Computed values

Hf2TiS4Se2, neutral S vacancy (next to 3 Hf) in a sheet, 27-atom cell
functional: TPSS
ionization potential: 5.23 eV

ScIBr (space group P21/m, monoclinic), sheet, 1 layer
functional: HSE06+D3(BJ)
vacuum work function: 3.18 eV

clinoenstatite-type magnesium metagermanate
functional: hybrid DFT (HSE06)
calculated largest energy gap near the Fermi level: 4.637 eV
calculated HOMO-LUMO gap: 4.637 eV
measured: MgGeO3 (Pbca): optical gap = 5.68 eV (polycrystal, 295 K, diffuse reflectance)

FeCoPt4Ni3 (space group Cm, monoclinic)
functional: PET-OMat-S (machine-learned potential)
transverse sound velocity vt of the polycrystalline aggregate: 2.498 km/s
θD^el: 351.8 K